Calculated properties

Crystal & Space group & System & Theory & Remark & Result & experiment \\
\hline
rocksalt lanthanum mononitride & Fm3̄m & - & PBEsol & - & lattice constant a 5.251 Å; density 7.014 g/cm³; mean distance to the nearest neighbour 2.626 Å; shortest distance from La to its first shell of neighbours 2.626 Å; longest distance from La to its first shell of neighbours 2.626 Å & a = 5.286 Å (rock salt), density = 6.73 g/cm³ (cubic, 298 K) \\
ordered Hf₀.₆Ti₀.₄N & C2/m & - & PBE & - & lattice constant a 10.42 Å; lattice constant b 3.149 Å; lattice constant c 7.697 Å; density 10.59 g/cm³; mean distance to the nearest neighbour 2.184 Å; β of the conventional cell 119.4 ° & - \\
La₂NiZnS₆ & R3̄ & P = 2 GPa & PBE & - & lattice constant a 6.876 Å; lattice constant c 14.30 Å; density 5.055 g/cm³; mean distance to the nearest neighbour 2.432 Å; shortest distance from La to its first shell of neighbours 2.858 Å; longest distance from La to its first shell of neighbours 3.598 Å & - \\
V₂MoO₆ & P4₂/mnm & - & PBEsol & - & lattice constant a 4.663 Å; lattice constant c 8.231 Å; density 5.453 g/cm³; mean distance to the nearest neighbour 1.911 Å & - \\
β-trisilicon tetranitride & P6₃/m & -1.5% [0001] uniaxial strain & PBEsol & - & lattice constant a 7.648 Å; lattice constant c 2.867 Å; density 3.207 g/cm³; mean distance to the nearest neighbour 1.730 Å; shortest distance from Si to its first shell of neighbours 1.730 Å; longest distance from Si to its first shell of neighbours 1.740 Å & unstrained Si3N4 (P63/m): density = 3.2 g/cm³ (ceramic, hot-pressed, >95% Si3N4); unstrained Si3N4 (β (hP14), P63/m): a = 7.608, c = 2.911 Å \\
LiC & Immm & +2.4% biaxial strain in the (001) plane & PBEsol & - & lattice constant a 3.659 Å; lattice constant b 4.923 Å; lattice constant c 5.266 Å; density 1.327 g/cm³; mean distance to the nearest neighbour 1.741 Å; shortest distance from C to its first shell of neighbours 1.261 Å & LiC (Immm): a = 3.656, b = 4.834, c = 5.442 Å (single crystal, powder X-ray diffraction, on the paper's own axes); unstrained LiC (orthorhombic, Immm): density = 1.3 g/cm³ \\
Zr2Rh & I4/mcm & - & r2SCAN & - & lattice constant a 6.493 Å; lattice constant c 5.657 Å; density 7.947 g/cm³; mean distance to the nearest neighbour 2.802 Å & a = 6.493, c = 5.604 Å (CuAl2 type, quenched from 1000 C) \\
Ba₃Fe₂O₅ & Immm & - & PBE+U & - & lattice constant a 3.825 Å; lattice constant b 4.147 Å; lattice constant c 21.70 Å & - \\
BaPbTiSnO6 & P42/mmc & - & PBE & - & lattice constant a 5.759 Å; lattice constant c 8.148 Å; density 7.460 g/cm³; mean distance to the nearest neighbour 2.174 Å; shortest distance from Ti to its first shell of neighbours 1.985 Å; longest distance from Ti to its first shell of neighbours 1.986 Å & - \\
BeCdNBr & P3m1 & P = 5 GPa & PBEsol & - & lattice constant a 3.575 Å; lattice constant c 6.110 Å; density 5.288 g/cm³; mean distance to the nearest neighbour 1.884 Å; mean distance from the Br site to its 3 nearest neighbours 2.381 Å & - \\
MnS & P63/mmc & at 2.5 GPa & PBEsol & - & lattice constant a 3.262 Å; lattice constant c 5.623 Å; density 5.574 g/cm³; mean distance to the nearest neighbour 2.350 Å; shortest distance from S to its first shell of neighbours 2.350 Å; longest distance from S to its first shell of neighbours 2.350 Å & MnS (cubic, Fm-3m) at ambient pressure: density = 3.99 g/cm³ (theoretical density) \\
In₃P₂As & C222 & - & PBE & - & lattice constant a 6.034 Å; lattice constant b 18.09 Å; lattice constant c 6.037 Å; density 4.852 g/cm³; mean distance to the nearest neighbour 2.600 Å; shortest distance from In to its first shell of neighbours 2.587 Å & - \\
PbNdV2O5 & P4/mmm & - & PBEsol & - & lattice constant a 3.840 Å; lattice constant c 7.264 Å; density 8.266 g/cm³; mean distance to the nearest neighbour 2.079 Å & - \\
GeBiSbS₄ & I4̄m2 & P = 4 GPa & PBEsol & - & lattice constant a 5.392 Å; lattice constant c 10.52 Å; density 5.774 g/cm³; mean distance to the nearest neighbour 2.647 Å; shortest distance from Bi to its first shell of neighbours 2.696 Å; longest distance from Bi to its first shell of neighbours 2.764 Å & - \\
Ho3Fe4Ge4 & Immm & - & PBE & - & lattice constant a 4.145 Å; lattice constant b 6.775 Å; lattice constant c 13.40 Å & - \\
Ta₂O₅ (tantalum(V) oxide) & Pmm2 & under biaxial strain of -0.8% in the (001) plane & LDA & - & lattice constant a 3.783 Å; lattice constant b 7.185 Å; lattice constant c 6.191 Å; density 8.721 g/cm³; mean distance to the nearest neighbour 1.918 Å; shortest distance from Ta to its first shell of neighbours 1.905 Å & unstrained Ta2O5 (phase not stated): density = 8.2 g/cm³ (printed as specific gravity) \\
Zn₂SbBr & P3m1 & +3% [11̄00] uniaxial strain & PBE+D3(BJ) & - & lattice constant a 4.474 Å; lattice constant c 6.894 Å; density 4.750 g/cm³; mean distance to the nearest neighbour 2.572 Å; shortest distance from Br to its first shell of neighbours 2.640 Å; longest distance from Br to its first shell of neighbours 3.156 Å & - \\
PdSeS & P2₁/c & - & rev-vdW-DF2 & - & lattice constant a 5.740 Å; lattice constant b 7.561 Å; lattice constant c 5.652 Å; density 5.888 g/cm³; mean distance to the nearest neighbour 2.301 Å; β of the conventional cell 90.53 ° & - \\
hexagonal-diamond germanium & P6₃/mmc & - & PBE & - & lattice constant a 4.065 Å; lattice constant c 6.696 Å; density 5.033 g/cm³; mean distance to the nearest neighbour 2.493 Å; shortest distance from Ge to another atom 2.493 Å & Ge (Fd-3m): density = 5.323 g/cm³ (at STP); Ge (P63/mmc): a = 3.986, c = 6.577 Å (nanostructure, synchrotron X-ray diffraction) \\
HfTa₂C₃ & P3̄m1 & -1.5% [11̄00] uniaxial strain & PBEsol & - & lattice constant a 3.144 Å; lattice constant c 7.811 Å; density 14.19 g/cm³; mean distance to the nearest neighbour 2.222 Å; shortest distance from Hf to its first shell of neighbours 2.267 Å; longest distance from Hf to its first shell of neighbours 2.280 Å & - \\
ordered W₀.₇₅Mo₀.₂₅Si₂ & C2/m & - & PBEsol & - & lattice constant a 12.40 Å; lattice constant b 3.203 Å; lattice constant c 8.457 Å; density 9.013 g/cm³; mean distance to the nearest neighbour 2.594 Å; β of the conventional cell 106.9 ° & - \\
Mg3F2Br4 & I4/mmm & -1.2% biaxial strain in the (001) plane & PBEsol & - & lattice constant a 7.631 Å; lattice constant c 7.581 Å; density 3.239 g/cm³; mean distance to the nearest neighbour 2.258 Å; shortest distance from F to its first shell of neighbours 1.895 Å; longest distance from F to its first shell of neighbours 1.895 Å & - \\
Ag₆MnO₄ & P4₂/nmc & - & PBE+U & - & lattice constant a 7.621 Å; lattice constant c 5.956 Å & - \\
Ag₂InVF₇ & Imma & - & PBE+U & - & lattice constant a 7.744 Å; lattice constant b 10.98 Å; lattice constant c 8.046 Å & - \\
Ti2NbN3 & P-3m1 & - & PBE & - & lattice constant a 3.034 Å; lattice constant c 7.524 Å; density 6.386 g/cm³; mean distance to the nearest neighbour 2.137 Å & - \\
InGaAlSb₃ & P3m1 & under biaxial strain of +0.5% in the (0001) plane & PBE & - & lattice constant a 4.525 Å; lattice constant c 10.99 Å; density 4.915 g/cm³; mean distance to the nearest neighbour 2.723 Å; shortest distance from Al to its first shell of neighbours 2.701 Å; longest distance from Al to its first shell of neighbours 2.743 Å & - \\
ReSSe & R3m & - & r2SCAN+D3(BJ) & doubtful & lattice constant a 3.216 Å; lattice constant c 18.88 Å & - \\
KYHf₂O₆ & P4/mmm & - & PBE & - & lattice constant a 4.077 Å; lattice constant c 8.228 Å; density 7.053 g/cm³; mean distance to the nearest neighbour 2.201 Å & - \\
demicheleite-(Cl) (bismuth sulfide chloride) & - & under biaxial strain of +1% in the (001) plane & r2SCAN+D3(BJ) & - & lattice constant a 7.887 Å; lattice constant b 4.028 Å; lattice constant c 9.770 Å; density 5.917 g/cm³; mean distance to the nearest neighbour 2.708 Å; shortest distance from Cl to its first shell of neighbours 2.904 Å & BiSCl (Pnma): a = 7.7, b = 4, c = 9.87 Å (diffraction, on the paper's own axes); unstrained BiSCl (Pnma): density = 6.04 g/cm³ (298 K, X-ray) \\
Y₃NiAlS₇ & P6₃ & under biaxial strain of -2% in the (0001) plane & PBE & not the ground state & lattice constant a 9.380 Å; density 4.030 g/cm³; mean distance to the nearest neighbour 2.420 Å & - \\
Sr₂Cu₂SiGe & Pmm2 & - & PBEsol & - & lattice constant a 4.110 Å; lattice constant b 4.607 Å; lattice constant c 7.120 Å; density 4.964 g/cm³; mean distance to the nearest neighbour 2.663 Å; shortest distance from Sr to its first shell of neighbours 3.267 Å & - \\
AlB₃N₄ & Imm2 & - & PBE+D3(BJ) & - & lattice constant a 2.637 Å; lattice constant b 13.30 Å; lattice constant c 4.704 Å; density 2.324 g/cm³; mean distance to the nearest neighbour 1.499 Å & - \\